- tetragonal ZrO2 [P42/nmc]: r2SCAN mean atomic volume 11 Å^3/atom [experimental value: volume 11.16 Å³/atom (diffraction)]
- orthorhombic Cu2As2SeS [Pmc21], 1:1 superlattice: r2SCAN electronic DOS in a window of about ±0.4 eV centered on the Fermi energy 0.095 states/eV per atom
- monoclinic NbAs2 [C2/m]: PBEsol formation energy -0.6 eV/atom
- orthorhombic WRh2Co [Ama2]: HISS net spin moment 0.4 μB per atom
- monoclinic BaSrCa2Ag2 [C2/m], 2:2 superlattice: PBEsol electronic DOS in a window of about ±0.4 eV centered on the Fermi energy 0.897 states/eV per atom
- L12 Ni3Mn [Pm-3m]: PBEsol mean atomic volume 11 Å^3/atom [experimental value: volume 11.60 Å³/atom (diffraction)]
- monoclinic CsKCAs2 [Cm], 3:3 superlattice: HSE06 (remark: doubtful) average electron effective mass 1.24 m0
- tetragonal Fe3Co2Ir2Cu [P4mm], 1:1 superlattice: r2SCAN (remark: doubtful: it includes the strain energy of another functional's geometry) formation energy -0.1 eV/atom
- tetragonal NaPoSeS [I-4m2], 1:1 superlattice: PET-MAD-S 1.6 (machine-learned potential) incompressibility 45 GPa
- orthorhombic Ba6SnGeO2 [Pmma], 2:2 superlattice: r2SCAN calculated E_g 0.0 eV
- MnCo2Sn [Fm-3m]: PBEsol net spin moment 1.3 μB per atom [experimental value: saturation moment per atom 1.27 μB (saturation magnetisation)]
- monoclinic Ge4SSe3 [Pm]: r2SCAN+rVV10 mean bond length at the Ge site for 3-fold coordination 2.527 angstrom
- monoclinic Ti2AlInN [P2/m], 1:1 superlattice: LDA (remark: doubtful: it includes the strain energy of another functional's geometry) formation energy -1.1 eV/atom
- tetragonal ZrTiMn2Co2 [P-4m2], 2:2 superlattice: PBEsol+SOC net spin moment 0.4 μB per atom
- hexagonal Ru2BC [P-6m2], 3:3 superlattice: MACE-MPA-0 (machine-learned potential) mean atomic volume 10 Å^3/atom
- Sr6SnSiO2 [P4/mmm], 1 + 1 superlattice: r2SCAN formation energy -1.6 eV/atom
- orthorhombic CrWB8 [Pmn21], 2:2 superlattice: r2SCAN mean atomic volume 8 Å^3/atom
- orthorhombic Mg3ZnS2Te2 [Pmm2]: HSE06 calculated E_g 2.3 eV
- orthorhombic MgHgCd2Se4 [P2221], 2:2 superlattice: HSE06 calculated E_g 1.4 eV
- orthorhombic RuSiTe4 [Pca21], 2:2 superlattice: PBEsol calculated E_g 0.0 eV
- Cr2TiSe4 [C2/m]: PBEsol mean atomic volume 19 Å^3/atom
- monoclinic CaLaCuSe3 [P21/m]: r2SCAN formation energy -1.8 eV/atom
- Sr2MnZnO2SeS [P3m1], 1 + 1 superlattice: rSCAN net spin moment 0.6 μB per atom
- orthorhombic SnGeO4 [Cmmm], 1:1 superlattice: HSE06 mean atomic volume 11 Å^3/atom